SevenNet-0 (machine-learned potential) predicts that ZrSe2 in Pbcn, orthorhombic has a cell volume per atom of 26 Å³/atom.
EAM (force field) gives Al in P6/mmm, hexagonal a cell volume per atom of 17 Å³/atom. In the lab, Al (Fm-3m) shows a volume of 16.60 Å³/atom (diffraction).
LDA gives PdTe2 in Pa-3 a cell volume per atom of 23 Å³/atom. When PdTe2 (P-3m1) is measured, the volume is 23.90 Å³/atom (113 K, diffraction).
PBE gives InGa6Sb7 in R3m a cell volume per atom of 31 Å³/atom.
PBEsol gives Fe5B2P in I4/mcm (+3% biaxial strain in the (001) plane) a cell volume per atom of 10 Å³/atom. Measurements on unstrained Fe5B2P (I4/mcm) find a volume of 9.70 Å³/atom (diffraction).
PET-MAD-S 1.6 (machine-learned potential) gives W2AlN3 in Immm, orthorhombic (pressurized to 4 GPa) a cell volume per atom of 9 Å³/atom.
PBEsol predicts that sillimanite (Al2SiO5) (under biaxial strain of -1.5% in the (100) plane) has a cell volume per atom of 10 Å³/atom. When unstrained Al2SiO5 (Pnma) is measured, the volume is 10.35 Å³/atom (diffraction).
MEAM (force field) predicts that FeCoNi in Imm2 (+1.5% uniaxial strain along [010]) has a cell volume per atom of 11 Å³/atom.
PET-OMAD-S+D3(BJ) (machine-learned potential) gives YScO3 in P2/m, monoclinic (under biaxial strain of -0.5% in the (001) plane) a cell volume per atom of 12 Å³/atom.
PBE predicts that hexagonal AgNiO2 in P63/mmc, hexagonal has a cell volume per atom of 12 Å³/atom. In the lab, AgNiO2 (R-3m) shows a volume of 11.45 Å³/atom (diffraction).
PBEsol predicts that YScGa6N8 in C2/m, monoclinic has a cell volume per atom of 10 Å³/atom.
MACE-MPA-0 (machine-learned potential) predicts that rock-salt ScN has a cell volume per atom of 12 Å³/atom. As measured, it has a volume of 10.94 Å³/atom (diffraction).